YSeCl (space group Pmmn) | r2SCAN+rVV10 | mean hole mass within the layers: 0.51 mₑ
Sc2BC2 (space group I4/mmm) | DFT-r2SCAN | spin polarisation of the current, negative for the minority spin: 0.0 % | lowest plasma frequency of any direction: 2.94 eV | highest plasma frequency of any direction: 5.33 eV | mean product of resistivity and mean free path: 15.6 10⁻¹⁶ Ω m² | resistivity times mean free path, along the best axis: 10.5 10⁻¹⁶ Ω m² | resistivity times mean free path, along the worst axis: 20.6 10⁻¹⁶ Ω m²
intermetallic La₂RuIn (space group P4/mmm) | DFT-PBE | formation energy: -0.31 eV per atom
rhodium telluride RhTe₂ (space group Pnnm) | DFT-r2SCAN | volume: 24.1 Å³ per atom [experimental value: RhTe2 (Pa-3): volume 22.27 Å³/atom (diffraction)]